First-principles data

Q: What does optB86b-vdW give for trigonal SnPb2CGe2 (P3m1, no. 156)?
A: The DOS near E_F (about ±0.2 eV) is 0.385 states/eV per atom.

Q: What does PET-OMat-S (machine-learned potential) give for WZ indium monoarsenide?
A: The V/N is 29.7 Å³ per atom.
When InAs (F-43m) is measured, the volume is 27.79 Å³/atom (diffraction).

Q: What does GGA-PBE give for 4H-elemental silicon (remark: without LO-TO splitting)?
A: The ω_max(Γ) is 500 cm⁻¹.
Measurements on Si (diamond cubic, Fd-3m) find a highest zone-centre phonon of 520 cm⁻¹ (single crystal, micro-Raman).

Task: estimate the PW91 result for monoclinic Ni2Cu5 (C2/m, no. 12) ((001)-plane biaxial strain: -2%).
Answer: V/N 11.3 Å³ per atom